crystal, space group, case, functional, volume [Å³/atom], observed
Al2S2Te, I41md, -, LDA, 24.1, -
CeCuOSe, P4/nmm, -, HSE06, 17.9, -
TiNb5, Cmmm, under 2.5 GPa, HSE03, 17.4, -
KTl2TaO4, Cm, -, HSE06, 22.2, -
AgHfVO5, C2/c, -, HISS, 14.4, -
Hf2Ti2CN3, P-3m1, -, r2SCAN, 10.8, -
Zr8MgAl, P4/m, -, r2SCAN, 22.3, -
HfTiSi, P4/nmm, -, LDA, 16.3, -
ReB2, R-3m, -, r²SCAN+SOC, 8.9, ReB2 (P63/mmc): volume 9.08 Å³/atom (diffraction)
WMoVC3, P-6, -, PBEsol, 9.8, -
In2Te5, I4/m, ε_biax = -1.5% in the (001) plane, PET-OMAD-S (machine-learned potential), 32.4, unstrained In2Te5 (C2/c): volume 35.19 Å³/atom (diffraction)
YScAu2Ge2, P3m1, ε_biax = +0.8% in the (0001) plane, PBEsol, 19.4, -
ZrAu4, I4/m, -, PBEsol, 17.5, -
CoSn2, I4/mcm, -, HSE06, 17.7, volume 18.42 Å³/atom (diffraction)
Ag3Au2Zn, P4/mmm, -, r2SCAN, 17.0, -
Mg2PtZn3, R-3m, -, SCAN+rVV10, 15.3, -
Sc2Cu3Ga, R-3m, -, PBEsol, 15.0, -
Ni2CuSn, I-4m2, -, r²SCAN+rVV10, 12.8, Ni2CuSn (Fm-3m): volume 13.05 Å³/atom (diffraction)
Zn3S2Se, Pmn21, -, r2SCAN, 20.6, -
Co5IrNi2Si4, I-42m, -, r²SCAN+rVV10, 12.2, -
Mg2Al2Se5, P-3m1, -, LDA, 22.7, -
FeAuF6, R-3, ε_biax = -1.6% in the (10-10) plane, HSE06, 14.2, -
ordered BaSe0.25Te0.75, Pmmm, under 6 GPa, r²SCAN+D4, 36.5, -
ordered Mg0.2Cd0.8Se0.6S0.4, C2, -, PET-OMAD-S+D3(BJ) (machine-learned potential), 25.4, -
BaTaNbO6, Cm, -, PBEsol, 15.5, -
InSe, Pnnm, -, LDA, 24.5, -
HfSnO4, I-4m2, ε_biax = +0.8% in the (110) plane, r2SCAN, 13.9, -
delafossite AgInO2, R-3m, uniaxial strain ε = +1% along [11-20], LDA, 14.4, unstrained AgInO2 (R-3m): volume 14.63 Å³/atom (diffraction)
Ta5Rh, P4/mmm, +2% biaxial strain in the (001) plane, HSE06, 17.6, -
TaTiW8, P-1, -, PET-OMAD-S (machine-learned potential), 15.8, -
ScMoN3, Cmcm, -, r2SCAN, 12.1, -
Rb4TeHI, I4mm, -, PBEsol+D3(BJ), 36.5, -